DFT results

Compound  Space group  Case  Method  Remark  Result  expt.
La2CuSi  Pmm2  -  LDA  -  calculated energy band gap 0.00 eV  -
monoclinic silica  C2  -0.8% biaxial strain in the (010) plane  r²SCAN+rVV10  -  calculated E_g (direct) 6.214 eV  unstrained SiO2 (P42/mnm): optical gap = 8.75 eV (single crystal, 290 K, optical absorption threshold)
InSiCN  P3m1  -  r2SCAN  -  volume 12.6 Å^3/atom  -
cubic ZrAuGa  F-43m  -  PBEsol+SOC  doubtful  directionally averaged hole effective mass (harmonic mean) 0.225 m_0  -